Simulation summary

## HgBiO2 (P6_3/mmc), P = 6 GPa
PBE results
lattice constant a: 3.525 Å
lattice constant c: 13.90 Å
density: 9.804 g/cm³
mean distance to the nearest neighbour: 2.272 Å
shortest distance from O to its first shell of neighbours: 2.235 Å
longest distance from O to its first shell of neighbours: 2.384 Å

## PbBi2TiO6 (Pmm2)
r2SCAN results
lattice constant a: 3.650 Å
lattice constant b: 7.752 Å
lattice constant c: 6.055 Å
density: 7.454 g/cm³
mean distance to the nearest neighbour: 2.070 Å

## zinc germanium nitride (R3m), P = 10 GPa
PBEsol results
lattice constant a: 3.126 Å
lattice constant c: 15.48 Å
density: 6.313 g/cm³
mean distance to the nearest neighbour: 1.846 Å
longest distance from N to its first shell of neighbours: 2.023 Å
change in volume: -5.254 %

## ordered Ga0.5Al0.5As0.5Sb0.5 (R3m)
PBE results
lattice constant a: 4.246 Å
lattice constant c: 20.76 Å
density: 4.507 g/cm³
mean distance to the nearest neighbour: 2.544 Å
shortest distance from Ga to its first shell of neighbours: 2.571 Å
longest distance from Ga to its first shell of neighbours: 2.687 Å

## ZrGeO4 (I-4m2), -1.5% biaxial strain in the (110) plane
r2SCAN results
lattice constant a: 3.830 Å
lattice constant c: 10.05 Å
density: 5.136 g/cm³
mean distance to the nearest neighbour: 1.917 Å
shortest distance from O to its first shell of neighbours: 1.863 Å
longest distance from O to its first shell of neighbours: 2.445 Å

## W2MoCrN4 (Cm)
PBE results
remark: doubtful
lattice constant a: 12.24 Å
lattice constant b: 2.831 Å
lattice constant c: 4.910 Å
density: 12.17 g/cm³
mean distance to the nearest neighbour: 2.109 Å
β of the conventional cell: 113.5 °

## Ge13Si3 (Cm)
PBE results
lattice constant a: 26.44 Å
lattice constant b: 4.041 Å
lattice constant c: 6.982 Å
density: 4.595 g/cm³
mean distance to the nearest neighbour: 2.459 Å
β of the conventional cell: 94.96 °

## La2ScTiO6 (P4/mmm), P = 1.5 GPa
PBE results
lattice constant a: 5.662 Å
lattice constant c: 4.009 Å
density: 6.029 g/cm³
mean distance to the nearest neighbour: 2.145 Å
shortest distance from O to its first shell of neighbours: 1.954 Å
longest distance from O to its first shell of neighbours: 2.049 Å

## Li2TaNbO6 (R-3)
LDA results
lattice constant a: 5.101 Å
lattice constant c: 13.64 Å
density: 6.218 g/cm³
mean distance to the nearest neighbour: 1.952 Å
shortest distance from Nb to its first shell of neighbours: 1.968 Å
longest distance from Nb to its first shell of neighbours: 1.968 Å

## PtPd3Si4 (Pm), (010) in-plane biaxial strain of +1.2%
r2SCAN results
lattice constant a: 5.646 Å
lattice constant b: 3.458 Å
lattice constant c: 6.149 Å
density: 8.668 g/cm³
mean distance to the nearest neighbour: 2.442 Å
shortest distance from Si to its first shell of neighbours: 2.426 Å

## AuScF4 (Cmmm)
PBE+D3(BJ) results
lattice constant a: 7.711 Å
lattice constant b: 8.144 Å
lattice constant c: 3.193 Å
density: 5.266 g/cm³
mean distance to the nearest neighbour: 2.089 Å

## NiCu2Al (P2/m), +2.4% biaxial strain in the (010) plane
PBEsol results
lattice constant a: 4.271 Å
lattice constant b: 2.641 Å
lattice constant c: 4.399 Å
density: 7.352 g/cm³
mean distance to the nearest neighbour: 2.511 Å
shortest distance from Cu to its first shell of neighbours: 2.511 Å

## rock salt hafnium nitride
PBE results
lattice constant a: 4.549 Å
density: 13.58 g/cm³
mean distance to the nearest neighbour: 2.274 Å
experiment: a = 4.52 Å (experimental value quoted from Structure Reports), density = 14 g/cm³

## Hf3TaSe7Te (P3m1), +1.5% strain applied along the [0001] axis
rVV10 results
lattice constant a: 3.746 Å
lattice constant c: 25.60 Å
density: 7.455 g/cm³
mean distance to the nearest neighbour: 2.706 Å
shortest distance from Se to its first shell of neighbours: 2.671 Å
longest distance from Se to its first shell of neighbours: 2.699 Å

## BaHf2O5 (C2/m), +2.25% strain applied along the [010] axis
PBEsol results
lattice constant a: 18.02 Å
lattice constant b: 4.171 Å
lattice constant c: 9.657 Å
density: 8.069 g/cm³
mean distance to the nearest neighbour: 2.091 Å
shortest distance from Hf to its first shell of neighbours: 1.918 Å

## RuCo2Ni2Si10 (R3m), P = 1.5 GPa
PBEsol results
lattice constant a: 3.770 Å
lattice constant c: 47.50 Å
density: 5.258 g/cm³
mean distance to the nearest neighbour: 2.293 Å
shortest distance from Ni to its first shell of neighbours: 2.297 Å
longest distance from Ni to its first shell of neighbours: 2.385 Å